With revTPSS, we obtain for ScAu (Pm-3m) a mean atomic volume of 19.1 Å³/atom. As measured, it has a volume of 19.14 Å³/atom (diffraction).
Calculations on C (Fd-3m) with r²SCAN-L yield a lattice parameter a of 3.564 angstrom. In the lab, C (Fd-3m) shows a = 3.567 Å (313 K, diffraction).